Hf6C2B (P-31c) / SevenNet-0 (machine-learned potential) / volume 17.0 Å³ per atom
C$_5$H$_4$N$_2$O$_3$S$_2$ (P$\bar{1}$) / HSE06+D3 / volume 11.1 Å³ per atom; vs measured: volume = 11.38 Å³/atom (293 K, diffraction)
Ta$_3$Pd$_2$ (I4/mmm), +3% equibiaxial strain in (100) / DFT (PBEsol) / volume 16.6 Å³ per atom
TiAlO3 (#62), uniaxial [010] strain of -1.5% / SevenNet-0 (machine-learned potential) / volume 9.2 Å³ per atom
Cu$_2$CdIn$_2$Se$_5$ (Cm) / SG4 / volume 24.9 Å³ per atom
WMo3 (Fm-3m), at 5 GPa / r2SCAN meta-GGA / volume 15.4 Å³ per atom
C7H7ClN2S (P-1), at 2 GPa / HSE06+D3 / volume 10.2 Å³ per atom; vs measured: C7H7ClN2S (P-1) at ambient pressure: volume = 11.51 Å³/atom (100 K, diffraction)
Sb3S3O (P63/m) / MACE-MPA-0 (machine-learned potential) / volume 25.4 Å³ per atom
triiron carbide (Fe$_3$C) (P6$_3$22), -1.5% equibiaxial strain in (0001) / DFT (PBEsol) / volume 9.5 Å³ per atom; vs measured: unstrained Fe3C (Pnma): volume = 9.70 Å³/atom (320 K, diffraction)
Ca4Zr3O10 (I4/mmm), at 6 GPa / PET-OMat-S (machine-learned potential) / volume 13.8 Å³ per atom
Cr2Ir (Cmcm), +3% biaxial strain in the (001) plane / DFT (PBEsol) / volume 12.7 Å³ per atom
TiMoN (I4$_1$md), -1% [110] uniaxial strain / PET-OMat-S (machine-learned potential) / volume 12.4 Å³ per atom
antifluorite Mg2Ge (Fm-3m), +2% uniaxial strain along [001] / r2SCAN meta-GGA / volume 21.7 Å³ per atom
LiZrPd$_2$ (P6$_3$/mmc) / vdW-DF-cx / volume 16.4 Å³ per atom
Al$_3$BAs$_3$Sb (Amm2), -2% [001] uniaxial strain / PET-OMat-S (machine-learned potential) / volume 22.2 Å³ per atom
ordered Sn$_{0.5}$Ge$_{0.5}$O$_2$ (I$\bar{4}$m2) / SevenNet-l3i5+D3(BJ) (machine-learned potential) / volume 12.4 Å³ per atom
Ta$_2$Nb$_2$Ni$_5$ (Immm) / PET-OMat-S (machine-learned potential) / volume 14.0 Å³ per atom
Ti4Ru8SnGe3 (Pm-3m) / DFT (PBEsol) / volume 14.0 Å³ per atom
Ta$_2$MoS$_4$Se$_2$ (P$\bar{6}$m2) / rev-vdW-DF2 / volume 20.2 Å³ per atom
NiAgCu12Ge2 (Imm2) / PET-OMat-S (machine-learned potential) / volume 12.6 Å³ per atom
PbSi5 (Fmm2) / DFT (PBEsol) / volume 24.0 Å³ per atom
AuH$_4$WNTe$_4$ (I$\bar{4}$) / MACE-MPA-0+D3(BJ) (machine-learned potential) / volume 20.2 Å³ per atom
RbSeO$_4$ (P$\bar{1}$) / mBEEF / volume 19.1 Å³ per atom
Cu$_3$AlGa$_2$Te$_6$ (Cm), ordered Cm structure with 33% unlike-atom pairs / PET-MAD-S 1.6 (machine-learned potential) / volume 27.7 Å³ per atom
Ag$_2$CoSiTe$_4$ (I$\bar{4}$) / r2SCAN meta-GGA (remark: not the ground state) / volume 29.2 Å³ per atom
defect chalcopyrite HgGa2Se4 (I-4), +3% uniaxial strain along [001] / DFT (PBEsol) / volume 25.6 Å³ per atom
caesium hexafluoroosmate(V) (CsOsF$_6$) (R$\bar{3}$m), -0.5% [1$\bar{1}$00] uniaxial strain / DFT (PBEsol) / volume 18.5 Å³ per atom
BaNiPb2 (Cmcm), -0.5% uniaxial strain along [100] / PET-MAD-S 1.6 (machine-learned potential) / volume 28.3 Å³ per atom
ordered Hf$_{0.5}$Ti$_{0.5}$Ag$_5$ (I4/mmm), -1% [001] uniaxial strain / DFT (PBEsol) / volume 16.9 Å³ per atom
BeCd6S7 (R3m) / DFT (PBEsol) / volume 23.3 Å³ per atom
RuPt$_2$Ni$_2$Ga$_5$ (P4mm), P = 6 GPa / r2SCAN meta-GGA / volume 13.0 Å³ per atom
TiTaIrRu$_5$ (Pmm2) / HSE06 hybrid DFT / volume 14.1 Å³ per atom